Computed values

* Zn<sub>2</sub>OSe (space group I-42d, #122): HSE06 volume 16.6 Å³ per atom
* TlLaTiO<sub>4</sub> (space group P4/nmm, #129): HSE06 calculated least direct gap 3.57 eV
* CdZn2Te3 (space group Cc): r2SCAN+rVV10 lattice thermal conductivity along a at 300 K by the Boltzmann equation in r2SCAN 6.18 W/(m K), lattice thermal conductivity along b at 300 K by the Boltzmann equation in r2SCAN 5.47 W/(m K), lattice thermal conductivity along c at 300 K by the Boltzmann equation in r2SCAN 5.96 W/(m K), free path beyond which half of the heat is carried at 300 K by the Boltzmann equation in r2SCAN 184.1 nm, mean lattice thermal conductivity with one isotope of each element at 300 K by the Boltzmann equation in r2SCAN 5.97 W/(m K), share of the heat-carrying phonons' scattering that is by four-phonon collisions at 300 K by the Boltzmann equation in r2SCAN 17.7 %
* Zn2Al2S5 (space group P21): r2SCAN+rVV10 formation energy -1.14 eV per atom
* La3CSb (space group P63/mmc): r2SCAN formation energy -0.77 eV per atom
* Ba<sub>4</sub>InBi<sub>4</sub> (space group P-43n, #218), (110) surface plane: r2SCAN surface energy 0.52 J/m²
* AgZn<sub>2</sub>GaTe<sub>4</sub> (space group Cm, #8): r2SCAN+rVV10 shear modulus 20 GPa, Young's modulus 52 GPa
* SrCu<sub>4</sub>As<sub>2</sub> (space group R-3m, #166): rev-vdW-DF2 volume 16.9 Å³ per atom; vs experiment: volume 17.08 Å³/atom (diffraction)
* GdCrTeO6 (space group P-31c): r2SCAN+U formation energy -2.38 eV per atom
* La<sub>5</sub>Sn<sub>2</sub>Bi<sub>2</sub> (space group Cmce, #64), wavelength: 633, thickness: 10: PBEsol mean absorption of a small sphere in water from 400 to 700 nm 14.1 μm² per μm³, mean absorption of a small sphere in water from 700 to 1350 nm 5.9 μm² per μm³, mean ε2 of the transitions between bands from 800 to 2500 nm 19.8
* SrBiO2Cl (space group Cmcm): HSE06 calculated least direct gap 4.64 eV; vs experiment: band gap 3.5 eV (powder)
* KLa<sub>2</sub>NbO<sub>6</sub> (space group C2/m, #12): TASK calculated excess of the least direct gap over the band gap in TASK 0.02 eV